ordered In0.25Ga0.75Te0.75S0.25 [P3m1], biaxially strained by +1% in the (0001) plane by rVV10 -> energy relative to the unstrained cell 1.403 meV/atom, mean in-plane stress, positive in tension 0.722 GPa
ordered BaPdSi0.5Ge2.5 [Amm2], +2.4% [010]/[100] shear strain by DFT (PBEsol) -> density of states within about 0.2 eV of the Fermi level 0.352 states/eV per atom, energy relative to the unstrained cell 0.807 meV/atom, shear stress 0.697 GPa
Ti3Al [Pmmn] by TM (remark: doubtful: it includes the strain energy of another functional's geometry) -> energy relative to the P63/mmc structure 13.87 meV/atom
B2AsN [P-4m2], biaxially strained by +1% in the (001) plane by MACE-MPA-0 (machine-learned potential) (remark: doubtful: it relaxed to a cell whose proportions differ from the given one's by over 8%) -> energy relative to the unstrained cell 1.460 meV/atom, mean in-plane stress, positive in tension 2.436 GPa
AuCu3Li4 [P4/mmm] by DFT (PBEsol) -> density of states within about 0.2 eV of the Fermi level 0.285 states/eV per atom, shear modulus (Hill average) 32.01 GPa, Young's modulus (Hill average) 82.67 GPa, elastic constant C11 100.7 GPa, elastic constant C12 75.50 GPa, elastic constant C13 45.30 GPa
ordered Mg0.5Zn0.5O [Pmmn], biaxially strained by +2% in the (100) plane by DFT (PBEsol) -> volume 9.8 Å³/atom
Sr2IrPtCN [F222] by MS-B86bl -> formation energy -0.33 eV/atom
CdSnO3 [Cmcm] by DFT (r2SCAN) -> lowest optical phonon at the zone centre (negative if imaginary) 74.13 cm⁻¹
MgZn5Te6 [P-31m] by DFT (PBEsol) -> transverse speed of sound in a polycrystal 1.261 km/s, elastic Debye temperature 148.9 K
HfZr2S6 [P-31m] by HSE06+D3(BJ) (remark: doubtful: it includes the strain energy of another functional's geometry) -> energy of mixing from HfS2 and ZrS2 in the P-3m1 structure 0.647 meV/atom
MgHg4STe4 [I-4m2], at 6 GPa by PET-OMat-S (machine-learned potential) (remark: without LO-TO splitting) -> highest zone-center phonon frequency 297 cm-1
In2Al2NP3 [Amm2] by MACE-MPA-0+D3(BJ) (machine-learned potential) -> volume 19.6 Å³/atom
Y2Ru3Ni [R-3m], on the lattice of Sc2Ru3Ni by vdW-DF3-opt1 -> theoretical band gap 0.00 eV
Y5RuAl4 [P4/mmm], cell parameters taken from Sc5RuAl4 by AM05 -> density of states within about 0.2 eV of the Fermi level 0.280 states/eV per atom
BaPd2Zn [R-3m] by DFT (PBEsol) -> volume 22.6 Å³/atom
NbMoN [P4/nmm], biaxially strained by -2% in the (001) plane by hybrid DFT (HSE06) -> density of states within about 0.2 eV of the Fermi level 0.208 states/eV per atom, energy relative to the unstrained cell 22.26 meV/atom, mean in-plane stress, positive in tension -15.26 GPa
Ta2Co [I4/mcm] by SCAN (remark: doubtful: it includes the strain energy of another functional's geometry) -> formation energy -0.21 eV/atom
Na3AgCl3Br [Pm-3m] by DFT (r2SCAN) (remark: doubtful) -> hole mass (harmonic mean over directions) 0.823 m_e
BaP [P-6m2] by revPBE0 -> theoretical band gap 1.91 eV
Mg2Zn3S4Te [R3m] by DFT (PBEsol) -> lowest optical phonon at the zone centre (negative if imaginary) 23.96 cm⁻¹
B2PSb [R3m], biaxially strained by +4.5% in the (11-20) plane by PET-OMat-S (machine-learned potential) -> volume 16.1 Å³/atom
CoRuPd4Al6 [I4/mmm] by HISS -> bulk modulus 181 GPa
SnS2 [Fd-3m], +5.4% [001]/[110] shear strain by DFT (r2SCAN) -> static dielectric constant 12.7; vs experimental value: unstrained SnS2 (P-3m1): static permittivity 17.8 (in the basal plane)
VMnAl2 [F-43m] by HISS -> theoretical smallest direct gap 0.630 eV